DFT results

As measured, AgSbS2 (miargyrite, monoclinic, Cc) has a band gap of 1.72 eV (powder, diffuse reflectance spectroscopy). When AgSbS2 (P2/c) is calculated with PBEsol, the theoretical minimum direct band gap is 0.751 eV.
When the (100) surface of MgIrZn2 (I4/mmm) (3.8 Å film) is calculated with HISS+SOC, the theoretical VBM–CBM gap is 0.00 eV.
When a neutral Au-on-Y antisite (4-fold site) in Y5Rh2Au (Fmmm) (32-atom cell, from the pure elements) is calculated with r2SCAN, the defect formation energy is -0.89 eV.
We ran PET-OMat-S (machine-learned potential) on the (101) face of RhSn4 intermetallic (P4/nbm) (film 8.5 angstroms in thickness) and found that its surface energy σ is 0.56 J/m^2.
When cobalt hafnium zirconium silicide (Co6HfZr2Si6) (I4/mmm) is calculated with rVV10, the N(E) within ~0.4 eV of EF is 0.599 states/eV per atom.
When a neutral zinc monovacancy (VZn) (site 2 of 2) in NiCu7Zn4 intermetallic (P-1) (relative to the pure elements, supercell of 24 atoms) is calculated with PBEsol, the defect formation energy is 1.36 eV.
We ran r2SCAN+SOC on substitutional calcium on the barium site (CaBa) in barium tin germanide (BaSn2Ge2) (I4/mmm) (1/5 substitution) and found that its N(E) within ~0.4 eV of EF is 0.421 states/eV per atom.
When the (110) face of potassium lithium tin telluride (K2Li2SnTe4) (Fmm2) (film 17.3 angstroms in thickness) is calculated with r2SCAN (remark: doubtful: it includes the strain energy of another functional's geometry), the surface energy σ is 0.23 J/m^2.
When the (311) face of Ni3In intermetallic (Pm-3m) (film 6.7 angstroms in thickness) is calculated with r2SCAN (remark: doubtful), the electron work function is 4.40 eV.
We ran Stillinger-Weber (force field) on Cd6SSe5 (P31m) and found that its average volume per atom is 27.2 Å³ per atom.
We ran PBEsol on hafnium titanium oxide (HfTiO4) (Pnc2) and found that its a-axis length is 5.011 Å, its b-axis lattice constant is 4.755 Å and its cell parameter along the c axis is 5.630 Å.
We ran HSE06 on substitutional tin on the magnesium site (SnMg) (next to 4 In and 8 Mg) in Mg6InAl intermetallic (P4/mmm) (1/24 substitution) and found that its N(E) within ~0.4 eV of EF is 0.369 states/eV per atom.